First-principles data

Crystal & Space group & System & Method & Remark & Result & experimental value \\
\hline
Ta$_{2}$GaC & R3m & - & r²SCAN & - & energy of formation -0.60 eV/atom & - \\
La2SbTe & R-3m & - & SevenNet-l3i5 (machine-learned potential) & - & volume 35.1 Å³/atom & - \\
Cu$_{2}$HgZrSe$_{2}$Te$_{2}$ & Fmm2 & +2% biaxial strain parallel to (100) & GGA-PBEsol & - & lowest optical phonon at the zone centre (negative if imaginary) 22.85 cm⁻¹ & - \\
Rb$_{2}$PdAsP & P2$_{1}$/m & +2.4% biaxial (001) strain at constant perpendicular cell length & r²SCAN & - & static permittivity 12.1 & - \\
RbKAuAs & Ama2 & - & GGA-PBEsol & - & elastic Debye temperature 139.6 K & - \\
YNi$_{4}$In & F-43m & - & GGA-PBEsol & - & bulk modulus 152 GPa & - \\
Ru4PtAl5 & P4/mmm & - & r²SCAN & - & energy of formation -0.83 eV/atom & - \\
Zr$_{2}$CuAs$_{4}$ & P-4m2 & - & MACE-MPA-0 (machine-learned potential) & - & bulk modulus 120 GPa & - \\
MgSrAu2Zn2 & P-3m1 & - & SCAN+rVV10 & - & volume 20.3 Å³/atom & - \\
LaRuAsO & P4/nmm & - & r²SCAN & - & lattice constant a 4.124 Å; lattice constant c 8.571 Å; density 7.538 g/cm³; mean distance to the nearest neighbour 2.404 Å & a = 4.119 Å \\
BeCd$_{2}$S$_{2}$Se & Imm2 & - & r²SCAN & without LO-TO splitting & top optical phonon 503 cm-1 & - \\
InBi & P4/nmm & +1.6% biaxial strain parallel to (001) & HSE06 & - & volume 30.9 Å³/atom & unstrained InBi (P4/nmm): volume = 29.88 Å³/atom (diffraction) \\